Crystal & Space group & Case & experiment & Method & Theoretical band gap [eV] \\
\hline
La2Pt3NiIn2 & P3m1 & (11-20) surface, 11.4 Å film & - & HISS & 0.00 \\
Fe₂Co & I4/mmm & - & - & HSE12s & 0.00 \\
(10-10) IrNi surface & R-3m & 4.6 Å film & - & DFT (r2SCAN) & 0.00 \\
MoSSe & Pnnm & sheet, 2 layers & MoSSe (P3m1): optical gap 1.68 eV (film, 1 layer, photoluminescence) & HSE06+D3 & 1.93 \\
SrGaN & P4/nmm & (100) surface, 9.4 Å film & - & hybrid DFT (HSE06) & 0.00 \\
La₃InGe & Fmmm & - & - & DFT (PBEsol) & 0.00 \\
(11-20) BaYPt₂P₂ surface & P-3m1 & 10.3 Å film & - & hybrid DFT (HSE06) & 0.00 \\
(110) Cu₅Al₄ surface & I4/mmm & 22.2 Å film & - & HISS & 0.00 \\
AgTeI & C2/m & - & - & DFT (LDA) & 0.47 \\
(11-20) Sr₂ScBiO₆ surface & R-3 & 8.7 Å film & - & hybrid DFT (HSE06) & 2.76 \\
NbMoSe₂Te₂ & Cm & sheet, 1 layer & - & OFR2 & 0.00 \\
(001) K₂NaNbSe₄ surface & I-42m & 10.9 Å film & - & TASK & 2.31 \\
MgRuGa & - & (100) film, about 10 Å thick (on the ordered crystal's own axes), with Zn for the outermost Ga & - & DFT (PBEsol) & 0.00 \\
InGa₃PAs₃ & P1 & - & - & DFT (r2SCAN) & 0.66 \\
TiPtAu & P4/nmm & (101) surface, 9.3 Å film & - & DFT (r2SCAN) & 0.00 \\
Rb2TlBr3 & Immm & - & - & DFT (r2SCAN) & 4.15 \\
(110) VIrCuGa surface & F-43m & 18.9 Å film & - & optB88-vdW & 0.00 \\
Sc4ZrRu5 & P4/mmm & (110) surface, 6.8 Å film & - & HISS & 0.00 \\
(11-20) ScInS₂ surface & R-3m & 5.5 Å film & - & hybrid DFT (HSE06) & 1.29 \\
(100) CaAuBiSe₃ surface & P2₁/m & 15.1 Å film & - & hybrid DFT (HSE06) & 1.15 \\
TaZn & P4/nmm & - & - & r²SCAN+D3(BJ)+SOC & 0.00 \\
(10-10) Ti₂SnO₆ surface & P-31m & 13.0 Å film & - & DFT (PBEsol) & 1.63 \\
(010) Cu₂AsSe₂S surface & Cmc2₁ & 11.0 Å film & - & DFT (r2SCAN) & 0.00 \\
(110) NbNi surface & P4/mmm & 7.6 Å film & - & HISS+SOC & 0.00 \\
(110) Y₃Zn₂Si₄ surface & C2/m & 11.3 Å film & - & hybrid DFT (HSE06) & 0.00 \\
TeSe₂ & C2/m & - & - & GW (G0W0@r²SCAN) & 0.63 \\
HfAs & Cmcm & - & - & HSE12s & 0.00 \\
(111) Y₆Al₂C surface & Fm-3m & 22.1 Å film & - & hybrid DFT (HSE06) & 0.00 \\
(11-20) Au₅CuSn₆ surface & P-31m & 3.7 Å film & - & DFT (PBEsol) & 0.00 \\
Mg₃CdCu₆Si₂ & P3m1 & - & - & hybrid DFT (HSE06) & 0.00 \\
(100) K₄AgCl₅ surface & I4 & 14.3 Å film & - & sX-LDA & 4.41 \\
Ti5Ru3 & - & (110) film, about 9 Å thick & - & hybrid DFT (HSE06) & 0.00 \\